[r²SCAN] niobium arsenide(001) surface [Pmmn, #59]: E_vac − EF = 5.36 eV
[an estimate of Ce³⁺'s light (PBEsol ΔSCF and a learned potential's force constants)] SrCa2Al2N4 [Pnna]: estimated ΔE_Stokes(Ce³⁺) = 0.24 eV, estimated bandwidth of each component of the Ce³⁺ emission doublet at 300 K = 204 meV